{"formula": "monoclinic AlCuP2S6", "sg": "P2_1", "xc": "HSE06", "calculated E_gap [eV]": 3.29}
{"formula": "tetragonal KN2P", "sg": "I-42d", "xc": "r2SCAN+rVV10", "magnetization M [μB/atom]": 0.00}
{"formula": "fayalite (iron orthosilicate)", "xc": "r2SCAN+U", "volume per atom [Å³ per atom]": 11.1, "measured": "volume 10.96 Å³/atom (296 K, diffraction)"}
{"formula": "trigonal CTa2Te2", "sg": "P-3m1", "xc": "vdW-DF-cx", "mass density [g/cm3]": 10.88, "E_compound − E_competing phases [meV atom⁻¹]": -17, "DOS(E_F) [per eV per atom]": 0.16}
{"formula": "orthorhombic BSe3Y4", "sg": "Cmmm", "xc": "r2SCAN", "ΔE_f [eV per atom]": -1.71}
{"formula": "orthorhombic BaN2Si", "sg": "Cmce", "xc": "an estimate of Ce³⁺'s light (r2SCAN+U ΔSCF and a learned potential's force constants)", "estimated ΔE_Stokes(Ce³⁺) [eV]": 0.27, "estimated FWHM of each of the two Ce³⁺ emission bands at 300 K [meV]": 207}
{"formula": "La3ZnO6", "sg": "Cmc21", "xc": "r2SCAN", "incompressibility [GPa]": 110}
{"formula": "DyCoCd", "sg": "Cmcm", "xc": "r2SCAN", "incompressibility [GPa]": 70}
{"formula": "tetragonal Ti3Ag2 intermetallic", "sg": "I4/mmm", "xc": "r2SCAN", "largest atomic magnetic moment [Bohr magnetons]": 1.17, "saturation magnetization [T]": 0.06, "magnitude of the spin polarization at the Fermi level [%]": 31, "energy of the lowest non-ferromagnetic order relative to the ferromagnetic state [meV per magnetic atom]": -87}
{"formula": "Ca2Ni3Si2", "sg": "Pmma", "case": "(101) surface, no spin", "xc": "r2SCAN", "E_surf [J/m2]": 1.36}
{"formula": "tetragonal PbLa2Te4 (lead lanthanum telluride)", "sg": "I-42d", "xc": "HSE06", "calculated E_gap [eV]": 1.79}
{"formula": "ilmenite zinc metastannate", "xc": "HSE06", "ΔE_f [eV per atom]": -1.57}
{"formula": "rhombohedral Ti13Co8Al9 intermetallic", "sg": "R3m", "xc": "r2SCAN", "rigidity modulus [GPa]": 102, "Young's modulus of elasticity [GPa]": 251}
{"formula": "cubic YCr2Al20 intermetallic", "sg": "Fd-3m", "xc": "r2SCAN", "largest atomic magnetic moment [Bohr magnetons]": 1.74, "saturation magnetization [T]": 0.10, "magnitude of the spin polarization at the Fermi level [%]": 2, "energy of the lowest non-ferromagnetic order relative to the ferromagnetic state [meV per magnetic atom]": 44}
{"formula": "rhombohedral BSeTa", "sg": "R-3m", "xc": "r2SCAN+D4", "mass density [g/cm3]": 9.88, "E_compound − E_competing phases [meV atom⁻¹]": -30, "DOS(E_F) [per eV per atom]": 0.16}
{"formula": "orthorhombic K2LiAlP2 (potassium lithium aluminum phosphide)", "sg": "Ibam", "xc": "HSE06+D3", "ΔE_f [eV per atom]": -0.80}